Calculated properties

Formula & Space group & System & Functional & Volume [Å³/atom] & experiment \\
\hline
ordered MoAs$_{0.4}$P$_{0.6}$ & #187 & - & PET-OMat-S (machine-learned potential) & 15.2 & - \\
rock-salt PbSe & Fm-3m & at 4 GPa & rVV10 & 28.5 & PbSe (Fm-3m) at ambient pressure: volume 28.45 Å³/atom (120 K, diffraction) \\